Calculated properties

Calculations on ZrGaSi in P-6m2 with OFR2 yield a formation enthalpy of -0.4 eV/atom. Calculations on Ag4HfTe3S in Cm, monoclinic with HSE06 yield a formation enthalpy of -0.5 eV/atom. With rVV10, we obtain for orthorhombic Sb2Se3 in Pnma (-1% biaxial strain in the (100) plane) a ΔE vs. the undeformed cell of 1.171 meV atom⁻¹ and a direction-averaged in-plane stress σ_ip (positive for tension) of -0.660 GPa. With r2SCAN, we obtain for CuInSiS4 in I-4 (+1% biaxial strain in the (001) plane, other dimensions held) a ΔE vs. the undeformed cell of 1.274 meV atom⁻¹ and a direction-averaged in-plane stress σ_ip (positive for tension) of 0.918 GPa. With PBEsol, we obtain for Li3GaI4 in I4/mmm, tetragonal a ⟨ε_∞⟩ of 6.175 and a directionally averaged long-wavelength refractive index of 2.485. Calculations on 2H-WSe2 (sheared by +3.6% between the [11-20] and [0001] axes) with HSE12 yield a calculated lowest direct bandgap of 2.088 eV. As measured, unstrained WSe2 (2H, P63/mmc) has a smallest direct gap of 1.78 eV (single crystal, 117 K, A exciton series limit, n = 2 to 5, thickness above 200 nm, exciton absorption series). With WC, we obtain for HfVGe in P4/nmm, tetragonal (remark: doubtful: it includes the strain energy of another functional's geometry) a formation enthalpy of -0.7 eV/atom. With mBEEF, we obtain for CoNi5 in P4/mmm (+0.8% uniaxial strain along [110]) a total magnetic moment per atom of 0.9 Bohr magnetons per atom. Calculations on TiAlMoNi in Cmm2, orthorhombic with HSE06 yield a formation enthalpy of -0.3 eV/atom. With DD-RSH-CAM, we obtain for chalcopyrite ZnSiP2 in I-42d, tetragonal a calculated band-gap energy of 2.0 eV. As measured, it has a band gap of 2.1 eV (chalcopyrite). With r2SCAN, we obtain for NiAs-type TiSe (biaxial ε_∥ = -1%, (11-20) plane) an a-axis lattice constant of 3.410 angstrom, a lattice parameter c of 6.679 angstrom, a mass per unit volume of 6.197 g/cc, an average nearest-neighbor distance of 2.583 angstrom, a shortest bond length from Ti to its first coordination sphere of 2.583 angstrom and a longest Ti–X distance (X = first-shell neighbor) of 2.593 angstrom. Experiment gives unstrained TiSe (NiAs type (B8), P63/mmc) a = 3.56, c = 6.22 Å. Calculations on ordered Sr0.5Ca0.5O in I41/amd, tetragonal with PBEsol yield a C33 of 210.5 GPa, a C44 of 62.94 GPa, a Poisson's ratio (Voigt–Reuss–Hill average) of 0.232, a polycrystalline longitudinal elastic wave velocity v_l of 6.675 km/s, an isotropic aggregate V_S of 3.942 km/s and an elastic Debye temperature θ_D of 523.7 K. With OFR2, we obtain for Cs2Cd2OSe2 in C2/m, monoclinic a m_h* (harmonic average over directions) of 0.701 m0. With r2SCAN+rVV10, we obtain for Li4BaSb2 in R-3m, rhombohedral a m_h* (harmonic average over directions) of 0.353 m0. With MS2, we obtain for marcasite FeTe2 in Pnnm, orthorhombic (external pressure of 4.5 GPa) a calculated band-gap energy of 0.6 eV. In experiments on FeTe2 (Pnnm) at ambient pressure, the band gap is 0.35 eV (electrical transport). Calculations on Ti3Ta6Mo2W in Immm, orthorhombic with r2SCAN yield a calculated band-gap energy of 0.0 eV.